First-principles data

[CAM-B3LYP] trigonal ScInGa2N4 (space group P3m1, #156), at 3 GPa: computed minimum direct band gap = 5.278 eV
[DFT-HSE06] rhombohedral LiScPb2O6 (space group R3, #146), +1.6% uniaxial strain along [11-20]: computed minimum direct band gap = 2.248 eV
[DFT (LDA)] wurtzite-stannite MgCu2SiSe4, +2.4% uniaxial strain along [010]: computed minimum direct band gap = 0.716 eV
[r²SCAN+rVV10] monoclinic MgCd2SeTe2 (space group Cm, #8), at 4 GPa: computed minimum direct band gap = 1.733 eV
[r²SCAN+D3(BJ)] trigonal SnPtS2Se2 (space group P-3m1, #164), +2% biaxial strain in the (0001) plane: computed minimum direct band gap = 1.114 eV
[rVV10] tetragonal Au2BrI (space group P-421m, #113), at 1 GPa: computed minimum direct band gap = 1.216 eV
[DFT-PBEsol] rhombohedral CdZn2In2O6 (space group R3m, #160), at 10 GPa: computed minimum direct band gap = 0.437 eV
[GW (G0W0@PBEsol)] half-Heusler YNiBi: computed minimum direct band gap = 1.072 eV
[DFT-r2SCAN] InGaAlAs3 (space group Pmm2): computed minimum direct band gap = 0.978 eV
[TM] triclinic In2AlGaSe6 (space group P1, #1): computed minimum direct band gap = 1.294 eV
[HISS] In2GeTe (space group I-42d), -1.6% biaxial strain in the (001) plane: computed minimum direct band gap = 0.834 eV, strain-induced change in total energy = 3.670 meV per atom, avg. in-plane stress (+ = tension) = -1.168 GPa
[evGW0@PBEsol] rhombohedral SbInF6 (space group R-3, #148): computed minimum direct band gap = 6.075 eV
[DFT-r2SCAN] Ca2Se3 (space group I41md): computed minimum direct band gap = 0.339 eV
[r²SCANh+SOC] orthorhombic Sr2SnO4 (space group Cmce, #64), at 10 GPa: computed minimum direct band gap = 5.335 eV [expt.: Sr2SnO4 (Cmce) at ambient pressure: optical gap 4.6 eV (roughly, at an unstated temperature, by optical absorption)]
[DFT-HSE06] Na2HgSe2 (space group I4/mmm), +1.6% biaxial strain in the (001) plane, other dimensions held: computed minimum direct band gap = 2.381 eV
[vdW-DF-cx] orthorhombic Ta2O5 (space group Cmmm, #65): computed minimum direct band gap = 2.700 eV [expt.: Ta2O5 (Amm2): band gap 4.0 eV (powder, diffuse reflectance)]
[DFT-HSE06] Ag2TlBiI4Br2 (space group P1): computed minimum direct band gap = 2.982 eV
[M08-HX] rhombohedral Al4C3, +1.12% shear strain between [1-100] and [0001]: computed minimum direct band gap = 5.351 eV
[DFT-PBEsol] MgHgZn2S4 (space group R3m), -1.2% biaxial strain in the (0001) plane: computed minimum direct band gap = 0.874 eV
[DFT-HSE06] cubic Ba2CdSeO6 (space group Fm-3m, #225): computed minimum direct band gap = 1.804 eV
[DFT-HSE06] orthorhombic BeZn3S2Se2 (space group Cmm2, #35), +1% biaxial strain in the (001) plane: computed minimum direct band gap = 3.253 eV
[WC] GaAl3P2As2 (space group Amm2): computed minimum direct band gap = 1.398 eV
[DFT-HSE06] chalcopyrite-type ZnSiP2, -1% uniaxial strain along [110]: computed minimum direct band gap = 2.078 eV, strain-induced change in total energy = 0.923 meV per atom, uniaxial stress (+ tensile, − compressive) = -1.499 GPa [expt.: unstrained ZnSiP2 (I-42d): smallest direct gap 2.96 eV (300 K, electroreflectance)]
[DFT-HSE06] monoclinic Ga2AsSb (space group Cm, #8), +3% uniaxial strain along [100]: computed minimum direct band gap = 0.548 eV [expt.: unstrained GaAs0.5Sb0.5 (alloy, F-43m): band gap 0.81 eV]
[GLLB-SC] MgPb5SSe5 (space group P2/m), +4.5% biaxial strain in the (001) plane: computed minimum direct band gap = 1.057 eV
[PBE0] rock-salt MgSe (space group Fm-3m), at 3 GPa: computed minimum direct band gap = 4.538 eV [expt.: MgSe (zinc blende, F-43m) at ambient pressure: band gap 4.05 eV (300 K)]
[DFT (LDA)] rhombohedral CaHgI2 (space group R-3m, #166): computed minimum direct band gap = 2.803 eV
[DFT-HSE06] monoclinic MgBe2SeS2 (space group Cc, #9): computed minimum direct band gap = 3.954 eV
[DFT-r2SCAN] tetragonal CuGa3P2Te2 (space group P-4m2, #115): computed minimum direct band gap = 0.577 eV
[B3PW91] orthorhombic K2AgSb (space group Cmcm, #63): computed minimum direct band gap = 2.395 eV
[TASK] Ca3Cu2Zn2P4 (space group P-3m1), -3% uniaxial strain along [0001]: computed minimum direct band gap = 0.881 eV
[DFT-HSE06] tetragonal LiAlI4 (space group I-4, #82), -1.5% biaxial strain in the (100) plane, other dimensions held: computed minimum direct band gap = 4.935 eV, strain-induced change in total energy = 0.797 meV per atom, avg. in-plane stress (+ = tension) = -0.205 GPa